Simulation summary

## W15IrB16 in C2, isolated Ir impurity
r²SCAN results
enthalpy of solution of the dopant: 1.01 eV
E_sol(dopant) at the solubility limit: 1.41 eV
solute misfit volume ΔV: 0.3 Å³
binding energy of the impurity-vacancy pair: 0.41 eV

## GeAsTe2 in P4/mmm
r2SCAN+rVV10 results
mean atomic volume: 26 Å^3/atom

## MgCN3H3 in P6_3/m
r2SCAN+U, scaled to measurement results
Mn²⁺ emission energy (r2SCAN+U): 1.53 eV

## In4SnSe4 in Pa-3, Br_i
a hydrogen-like model (on r2SCAN's band mass) results
remark: a hydrogen-like estimate
donor CTL below the CB minimum: 0.01 eV
depth ΔE of the deepest defect level from the closer of Ec and Ev: 0.01 eV

## Al2BiP in I-42d, Co_Al
r2SCAN+rVV10, against HSE06's band edges results
EA − EV: 0.30 eV
depth ΔE of the deepest defect level from the closer of Ec and Ev: 0.30 eV

## HoNi4Zn8 in I4/mmm, (310) face, spin-unpolarized
r²SCAN results
surface formation energy: 1.6 J m-2

## Hf3SiC in Cmcm
PBEsol results
crystallographic density Dx: 11.88 g/cm^3
decomposition energy (negative if stable): 30 meV per atom
total density of states (TDOS) at EF: 0.53 per eV per atom

## PtZr8Ge7O32 in C2
r²SCAN results
crystallographic density Dx: 6.36 g/cm^3
decomposition energy (negative if stable): 38 meV per atom
atomization energy per atom: 6.21 eV per atom

## Hf3N in R-3c, B_i
r²SCAN results
binding energy of an extra boron atom to the host lattice: 0.60 eV
relaxation volume of one B interstitial: 6.3 Å³
change in total magnetic moment of the cell on adding one B atom: 0.00 μB

## V2AlB6 in P6/mmm
r²SCAN results
mean atomic volume: 8 Å^3/atom

## Mg2CdZn2S5 in Cm
r2SCAN+rVV10 results
crystallographic density Dx: 3.47 g/cm^3
decomposition energy (negative if stable): 30 meV per atom
atomization energy per atom: 3.56 eV per atom

## Y7Au3 in P6_3mc
r²SCAN results
G: 18 GPa
elastic modulus: 50 GPa

## Ag2SnTe3 in Imm2, (101) face
r2SCAN+rVV10 results
surface formation energy: 0.4 J m-2

## spinel magnesium gallate in Fd-3m, neutral v_O, O-rich chemical potentials
r²SCAN results
defect formation enthalpy ΔHf: 5.9 eV

## LaAg2Bi2 in P4/nmm
r2SCAN+rVV10 results
crystallographic density Dx: 9.44 g/cm^3
decomposition energy (negative if stable): 231 meV per atom
atomization energy per atom: 3.46 eV per atom
total density of states (TDOS) at EF: 0.39 per eV per atom

## In3S4 in R-3m
r2SCAN+rVV10 results
mean atomic volume: 22 Å^3/atom
expt.: In3S4 (Fd-3m): volume 22.02 Å³/atom (diffraction)